First-principles data

formula; space group; system; method; remark; result; measured
InScN2; R-3m, #166; Ga(In) defect, sublattice concentration 1/8; hybrid DFT (HSE06); -; "calculated largest gap near E_F 1.972 eV; calculated occupied-unoccupied gap 1.972 eV"; -
GaAl3N4; P-43m; O substituting for N, 1 in 16; DFT (PBE); -; "calculated largest gap near E_F 3.068 eV; calculated occupied-unoccupied gap 0.000 eV"; Al0.75Ga0.25N (alloy, wurtzite, P63mc): band gap = 5.25 eV (film, 300 K, deep-UV photoluminescence)
rutile HfO2; -; v(O)^0 defect, 24 atoms/cell; mBJ; doubtful; calculated largest gap near E_F 2.692 eV; undoped HfO2 (amorphous): band gap = 5.7 eV (electron energy loss spectroscopy)
theta-Al2O3; -; -; HSE06@PBE; -; "calculated largest gap near E_F 6.708 eV; calculated occupied-unoccupied gap 6.708 eV"; band gap = 7.4 eV (θ)
Hf2Li6O7; C2/c, #15; Y(Hf) defect, sublattice concentration 1/4; hybrid DFT (HSE06); -; "calculated largest gap near E_F 5.058 eV; calculated occupied-unoccupied gap 0.000 eV"; -
SiCO4; C2221; B substituting for C, 1 in 4; hybrid DFT (HSE06); -; "calculated largest gap near E_F 7.577 eV; calculated occupied-unoccupied gap 0.674 eV; M_tot per cell 0.988 Bohr magnetons; largest local spin magnetic moment μ_spin 0.200 Bohr magnetons"; -
Cd2SSe; P3m1; neutral S vacancy, 36-atom cell; hybrid DFT (HSE06); -; "calculated largest gap near E_F 2.391 eV; calculated occupied-unoccupied gap 2.391 eV"; -
Ge2SSe; -; S(Se)^0 defect in a sheet, 32 atoms/cell; hybrid DFT (HSE06); -; "calculated largest gap near E_F 1.964 eV; calculated occupied-unoccupied gap 1.964 eV"; -
Li3As; P6/mmm; -; SCAN; -; "calculated largest gap near E_F 1.223 eV; calculated occupied-unoccupied gap 1.223 eV"; -
NbLi2AsO6; R3, #146; -; HSE06@PBE; -; "calculated largest gap near E_F 4.815 eV; calculated occupied-unoccupied gap 4.815 eV"; -
GeSi7; P3m1; -; HSE06@PBE; -; "calculated largest gap near E_F 1.039 eV; calculated occupied-unoccupied gap 1.039 eV"; -
rock-salt AgCl; -; S(Cl) defect, x_S = 12.5%; HSE03; -; "calculated largest gap near E_F 1.692 eV; calculated occupied-unoccupied gap 0.000 eV; M_tot per cell 0.997 Bohr magnetons; largest local spin magnetic moment μ_spin 0.223 Bohr magnetons"; undoped AgCl (Fm-3m): band gap = 3.0 eV
Sn2Pd2TiZr; P-4m2, #115; -; DFT (r2SCAN); -; "calculated largest gap near E_F 0.553 eV; calculated occupied-unoccupied gap 0.553 eV"; -
AgLi5Cl6; P-3m1, #164; Se(Cl) defect (site 2 of 3), sublattice concentration 1/24; DFT (PBEsol); -; "calculated largest gap near E_F 2.630 eV; calculated occupied-unoccupied gap 0.000 eV"; -
SnGeSTe; R3m, #160; Sb(Sn) defect, sublattice concentration 1/7; PW91; -; "calculated largest gap near E_F 0.416 eV; calculated occupied-unoccupied gap 0.000 eV"; -
RbPb2PBr2; P-6m2; -; DFT (r2SCAN); -; "calculated largest gap near E_F 0.562 eV; calculated occupied-unoccupied gap 0.562 eV"; -